We ran DFT-r2SCAN on Ce2Hf2O5Se2 (I4/mmm) and found that its net magnetic moment μ is 0.18 μB per atom.
When Zr6CCl14 (No. 64) is calculated with DFT-r2SCAN, the occupation n_4d per Zr atom is 2.7, the occupation n_2p per C atom is 3.2, the band center ε_2p − E_VBM of occupied C states is -3.32 eV, the occupation n_3p per Cl atom is 5.4 and the band center ε_3p − E_VBM of occupied Cl states is -4.17 eV.
We ran DFT-r2SCAN on PbMnIn4S8 (No. 160) and found that its normalized first moment of the occupied In 5s projected density of states about EF is -7.20 eV, its occupation n_5p per In atom is 1.5, its occupation n_3p per S atom is 4.7 and its normalized first moment of the occupied S 3p projected density of states about EF is -3.62 eV.
We ran DFT-r2SCAN on PtSi (No. 140) and found that its (ρλ)_max (worst transport axis) is 48.8 ×10⁻¹⁶ Ω m².
When Ni2FeTaO6 (R3) is calculated with r2SCAN+U, the single-crystal elastic constant C11 is 325 GPa, the single-crystal elastic constant C12 is 149 GPa, the single-crystal elastic constant C13 is 139 GPa, the single-crystal elastic constant C33 is 296 GPa, the single-crystal elastic constant C44 is 79.2 GPa and the single-crystal elastic constant C14 is 5.7 GPa.
We ran DFT-r2SCAN on Co8Au (No. 139) and found that its real part ε1 of the complex permittivity for 633 nm light is -12 and its imaginary part of the relative permittivity at 633 nm is 22.
We ran r2SCAN+U+rVV10 on MgNi(OH)2Cl2 (No. 156) and found that its mh (∥ ab) is 1.7 m_e.
In experiments on InTe (I4/mcm), the bulk modulus is 28.7 GPa (high-pressure diffraction). In experiments on InTe (tetragonal, I4/mcm), the density is 6.29 g/cm³. When InTe (No. 194) is calculated with r2SCAN+rVV10, the modulus of rigidity (G) is 13.2 GPa, the Young's modulus (Y) is 33.1 GPa, the Poisson's ratio is 0.26, the density ρ is 5.60 g/cm^3, the bulk modulus is 21.4 GPa and the universal anisotropy index (5G_V/GR + KV/KR − 6) is 1.0.
We ran DFT-r2SCAN on SrAgAsO4 (No. 63) and found that its m*_DOS (electrons) is 0.39 m_e, its effective density of states in the conduction band at 300 K is 6.1e+18 cm⁻³, its gap to the next-higher conduction band is 2.51 eV, its effective mass of a hole (m*h) is 1.7 m_e, its hole DOS effective mass is 3.8 m_e and its hole effective density of states (Nv) at 300 K is 1.9e+20 cm⁻³.
When Sc6CoIn2 (No. 189) is calculated with DFT-r2SCAN, the ε″ (interband, 0.5 eV) is 39, the ε″ (interband, 0.75 eV) is 23, the ε″ (interband, 1 eV) is 27, the ε″ (interband, 1.25 eV) is 22, the ε″ (interband, 1.5 eV) is 20 and the ε″ (interband, 2 eV) is 15.
When AgTcH2F8 (No. 2) is calculated with r2SCAN+rVV10, the cell volume per atom is 12.3 A^3/atom.
We ran r2SCAN+U on Na3LiCoTeO6 (No. 5) and found that its theoretical band gap Eg is 2.64 eV.
When Mg11Pt4In9 (Cmmm) is calculated with DFT-r2SCAN, the Drude plasma frequency is 5.18 eV, the rms band velocity at the Fermi level is 8.29 ×10⁵ m/s, the interconnect figure of merit ρλ is 16.3 ×10⁻¹⁶ Ω m², the ωp,min is 4.58 eV, the ħω_p (max) is 6.14 eV and the ρ × λ (best axis) is 12.6 ×10⁻¹⁶ Ω m².
We ran DFT-r2SCAN on NiPt3Al2 (No. 65) and found that its ε″ (interband, 0.5 eV) is 40, its ε″ (interband, 0.75 eV) is 38, its ε″ (interband, 1 eV) is 35, its ε″ (interband, 1.25 eV) is 32, its ε″ (interband, 1.5 eV) is 29 and its ε″ (interband, 2 eV) is 31.
When Pb3P6O6N8 (No. 147) is calculated with DFT-r2SCAN, the m*_DOS (electrons) is 0.68 m_e, the effective density of states in the conduction band at 300 K is 1.4e+19 cm⁻³, the gap to the next-higher conduction band is 1.20 eV, the effective mass of a hole (m*h) is 1.4 m_e, the hole DOS effective mass is 2.7 m_e and the hole effective density of states (Nv) at 300 K is 1.1e+20 cm⁻³.
When AcZn2VN4 (No. 121) is calculated with DFT-r2SCAN, the average net Bader charge per Zn atom is 1.06 e, the average net Bader charge per Ac atom is 2.09 e, the average net Bader charge per V atom is 1.97 e and the average net Bader charge per N atom is -1.55 e.
We ran DFT-r2SCAN on CaCoRhGe2 (No. 119) and found that its bulk modulus B0 is 100 GPa.
When ordered UGa1.5Al0.5 (No. 194) is calculated with DFT-r2SCAN, the reflectivity (450 nm) is 54 %, the reflectivity (550 nm) is 60 %, the reflectivity (633 nm) is 57 % and the reflectivity (650 nm) is 56 %.
When VIrGe (No. 216) is calculated with DFT-r2SCAN, the nearest-neighbour Ir–Ge distance is 2.51 Å and the nearest-neighbour V–Ir distance is 2.51 Å.
When CdRhIO6 (No. 163) is calculated with DFT-r2SCAN, the cadmium electric field gradient (Vzz) is -2.52 ×10²¹ V/m², the EFG asymmetry (Cd) is 0.00, the rhodium electric field gradient (Vzz) is -1.00 ×10²¹ V/m², the EFG asymmetry (Rh) is 0.00, the iodine electric field gradient (Vzz) is 6.98 ×10²¹ V/m² and the EFG asymmetry (I) is 0.00.
When V3O5F (No. 10) is calculated with r2SCAN+U, the occupation n_3d per V atom is 3.0, the band center ε_3d − E_VBM of occupied V states is -3.31 eV, the occupation n_2p per O atom is 4.9, the band center ε_2p − E_VBM of occupied O states is -4.28 eV, the occupation n_2p per F atom is 5.6 and the band center ε_2p − E_VBM of occupied F states is -5.82 eV.
We ran DFT-r2SCAN on CaMg2AsN (No. 123) and found that its m*_DOS (electrons) is 0.098 m_e, its effective density of states in the conduction band at 300 K is 7.7e+17 cm⁻³, its gap to the next-higher conduction band is 0.58 eV, its effective mass of a hole (m*h) is 0.35 m_e, its hole DOS effective mass is 0.78 m_e and its hole effective density of states (Nv) at 300 K is 1.7e+19 cm⁻³.
When SrPb2PuO6 (No. 12) is calculated with DFT-r2SCAN, the effective mass of electrons along the crystallographic c axis is 8.2 m_e, the electron effective mass along b is 11 m_e and the electron effective mass m* parallel to the reciprocal axis a* is 24 m_e.
We ran DFT-r2SCAN on Hf3VP4 (No. 156) and found that its electronic DOS at the Fermi energy is 0.26 per eV per atom.